DFT results

Calculations on MnCr2SbTe2 (space group P-3m1) with r2SCAN yield a maximum local magnetic moment of 4.45 Bohr magnetons, a magnetisation μ0M of 1.00 T, a Fermi-level spin polarization magnitude of 100 % and an energy gain of the FM state over the most stable alternative spin configuration of 69 meV per magnetic atom.
Calculations on tetragonal Sc₃Pt₅ (space group P4/mmm) with PBE yield a cell volume per atom of 16.9 Å³ per atom.
With r2SCAN, we obtain for orthorhombic BiZrF₇ (space group Cmcm) an enthalpy of formation of -3.34 eV/atom.
With r2SCAN, we obtain for tetragonal Li₄MgCrN₄ (space group I4̄2m) (spin-unpolarized) a ρ_calc of 2.76 g/cc and an energy of cohesion of 3.70 eV/atom.
Calculations on CuFeO(PO4) (space group Pnma) with r2SCANh yield an enthalpy of formation of -1.89 eV/atom.
With r2SCAN+U+rVV10, we obtain for trigonal Cu₃MoCl₆ (space group P31m) an enthalpy of formation of -0.80 eV/atom.
Calculations on cubic Ba₂NiUO₆ (space group Fm3̄m) with r2SCAN+U yield a cell volume per atom of 14.6 Å³ per atom.
With r2SCAN, on the structure from HSE06, of the electrons alone, at long wavelengths, we obtain for pyrargyrite (Ag₃SbS₃) (space group R3c) a refractive index n (r2SCAN) of 2.698 and a r2SCAN birefringence of 0.222. In experiments on it, the refractive index is 3.1 (pyrargyrite, at 589 nm) and the size of the birefringence is 0.2 (pyrargyrite, at 589 nm, uniaxial negative).
With r2SCAN, we obtain for orthorhombic MnThF₈ (space group Amm2) a computed Eg (direct) of 2.02 eV.
With r2SCAN+rVV10, we obtain for tetragonal NaCrAs (space group P4/nmm) a ρ_calc of 4.30 g/cc, an energy of cohesion of 3.07 eV/atom and a DOS(EF) of 0.50 per eV per atom.
Calculations on brannerite-type MnV₂O₆ (space group C2/m) with r2SCAN+rVV10 yield a cell volume per atom of 10.9 Å³ per atom. Experiment gives MnV2O6 (C2/m) a volume of 11.39 Å³/atom (diffraction).
With r2SCAN, we obtain for trigonal PbZr₅Te₃Se (space group P3m1) a net spin moment of 0.00 μ_B/atom.
With HSE06, we obtain for monoclinic SrAlH₃ (space group P2₁/m) a computed E_gap of 1.36 eV.
Calculations on monoclinic Li₂ZnSiSe₄ (space group Pc) with QSGW yield a computed E_gap of 5.05 eV.
With HSEsol, we obtain for orthorhombic SrAg₂SnSe₄ (space group Ama2) a cell volume per atom of 26.8 Å³ per atom.
Calculations on rhombohedral V₃MoO₆ (space group R3) with r2SCAN+U yield a cell volume per atom of 10.6 Å³ per atom.